DFT results

Nb2VN3 [#187] | RPBE | volume per atom 10.4 Å3/atom
ZnSe | DFT-PBE (remark: without LO-TO splitting) | highest phonon wavenumber at q = 0 (without LO–TO splitting) 195 1/cm [expt.: highest zone-centre phonon 205 cm⁻¹ (zinc blende, powder, 300 K, Raman scattering)]
beta-cristobalite SiO2 [#122] | DFT-PBEsol | softest optical mode frequency at q = 0 (negative if unstable) 123.6 1/cm
Sb2GaP2As [I-4m2] | DFT-PBEsol (remark: without LO-TO splitting) | highest phonon wavenumber at q = 0 (without LO–TO splitting) 338 1/cm